Crystal, Symmetry, System, Theory, Computed smallest direct gap [eV], lab value
rock-salt sodium fluoride, "Fm-3m, No. 225", +1% biaxial (001) strain at constant perpendicular cell length, PBEsol, 6.017, unstrained NaF (Fm-3m): band gap 11.5 eV
ordered Ga0.25Al0.75As, "P-43m, No. 215", in the InAl3As4 lattice, HSE06+D3(BJ), 1.848, "unstrained Ga0.25Al0.75As (alloy, F-43m): smallest direct gap 2.42 eV (300 K, Schottky barrier photoresponse)"
NaNCO, "R3m, No. 160", -, optB86b-vdW, 4.620, -
sphalerite zinc monoselenide, -, -, GW (G0W0 from PBE), 2.123, band gap 2.67 eV (zincblende)